Task: estimate the EAM (force field) result for Co7Mo3Ti3 in R3m.
Answer: stiffness matrix element C44 47.04 GPa and VRH Poisson's ratio 0.326

Q: What does DFT-r2SCAN give for a (110) slab of AlSb (aluminum antimonide) (8.8 Å film)?
A: The valence band maximum below the vacuum level is 5.12 eV.
As measured, the (110) surface of AlSb (F-43m) has an ionisation energy of 5.22 eV ((110) face).

Task: estimate the DFT-r2SCAN result for InGa3AlBP6 in P1.
Answer: lattice parameter along the a axis 5.406 Å, lattice constant b 6.534 Å and unit-cell edge length c 7.593 Å

Task: estimate the DFT (LDA) result for an O substitutional on N in ordered Hf0.5Zr0.5N in P-6m2 (under -1.2% of biaxial strain in the (0001) plane, 5.56% O).
Answer: average DOS within approximately ±0.4 eV of the Fermi level 0.260 states/eV per atom

Q: What does vdW-DF-cx give for a sheet of Ge2SeTe in P21/m (2 layers) (remark: doubtful: the cells may differ in a second way, such as a distortion that only some of them made, so their differences needn't come from the stated change)?
A: The hole eff. mass (directional harmonic avg.) is 0.091 m₀.

Task: estimate the DFT-r2SCAN result for a Fe substitutional on Cr in a sheet of CrSiTe3 (chromium silicon telluride) (1 in 6).
Answer: electron affinity χ 4.62 eV

Q: What does PET-OMat-S+D3(BJ) (machine-learned potential) give for a sheet of ZrTe5 (zirconium pentatelluride) in Cmcm (1 layer)?
A: The cleavage energy E_cl is 0.34 J/m^2.

Q: What does DFT-PBEsol give for a (110)-oriented Pt4Ru surface in I4/mmm (5.9 Å film)?
A: The E_vac − E_F is 5.60 eV.

Q: What does DFT-r2SCAN give for a (11-20)-oriented 4H-zinc sulfide surface (5.7 Å film)?
A: The valence band maximum below the vacuum level is 6.40 eV.
As measured, ZnS (phase not stated) has an ionisation energy of 7.6 eV.

Q: What does DFT-PBEsol give for a P substitutional on O (site 1 of 3) in Ta2LaKO6 in Cmmm (1 in 18)?
A: The substitutional energy is 5.67 eV.

Task: estimate the MACE-MPA-0 (machine-learned potential) result for a neutral vacancy on the Ge sublattice (next to 1 Si and 8 Ta) in ordered Ta5Ge1.5Si1.5 in Fmm2 (32-atom cell, from the pure elements).
Answer: defect formation energy 2.20 eV

Task: estimate the PBE+D3(BJ) result for a P substitutional on Se (site 3 of 3) in ordered In0.25Ga0.75Se0.75S0.25 in P3m1 (1 in 12) (remark: doubtful: the moment doesn't fit the electron count, so bands are partly filled on this k-mesh).
Answer: net spin magnetic moment per cell 0.556 μ_B and maximum local spin moment 0.053 μ_B

Q: What does PET-MAD-S 1.6 (machine-learned potential) give for ordered Ga0.25Al0.75P0.25Sb0.25As0.5 in Amm2?
A: The G_Hill is 37.17 GPa, the Hill Young's modulus E_H is 93.68 GPa, the frequency of the highest optical mode at Γ in the computed cell is 383.9 cm⁻¹ and the GaAl3PSb3–GaAl3PAs3 mixing energy (Amm2 endmembers as reference) is 15.82 meV per atom.

Task: estimate the DFT-PBEsol result for a Ge substitutional on As (site 1 of 4) in Ga3PAs2 in Cm (1 in 8).
Answer: calculated largest energy gap near the Fermi level 0.528 eV and calculated E_LUMO − E_HOMO 0.000 eV

Task: estimate the rSCAN result for a (001)-oriented B1 aluminum nitride surface (8.1 Å film).
Answer: electron affinity χ 1.23 eV
Experiment gives AlN (phase not stated) an electron affinity of 1.9 eV (clean surface, approximate).

Task: estimate the DFT-r2SCAN result for Ge substituting for In (next to 4 P) in In2Al3P4As in R3m (1 in 8).
Answer: lattice parameter along the a axis 4.005 Å, unit-cell edge length c 49.17 Å, avg. dopant–NN distance (4 neighbors) 2.430 Å and lattice volume change on a per-atom basis -0.785 %